1T-VCl2 was studied in LDA (remark: not the ground state), where its volume per atom equals 19 Å³ per atom.

Within PBEsol, tetragonal Cs2HgO2 [#139] is found to have a volume per atom of 28 Å³ per atom. Experimentally, it has a volume of 27.46 Å³/atom (diffraction).

Within PET-MAD-S 1.6 (machine-learned potential), Zr3NbO8 [P4/mmm] (at 4.5 GPa) is found to have a volume per atom of 11 Å³ per atom.

hexagonal AlBN2 [#189] (under 1 GPa pressure) was studied in rev-vdW-DF2, where its volume per atom equals 11 Å³ per atom.